DFT results

With DFT-r2SCAN, we obtain for GaF3 (R-3c) a shear modulus of 50.7 GPa, an E-modulus of 110 GPa, a Poisson's coefficient ν of 0.08, a ρ_calc of 4.57 g/cm3, a K of 36.8 GPa and an elastic anisotropy index Aᵁ of 2.5. In experiments on it, the density is 4.47 g/cm³ (trigonal, heated in F2 at 630 C) and the bulk modulus is 28 GPa (powder, angle-dispersive X-ray diffraction up to 10 GPa).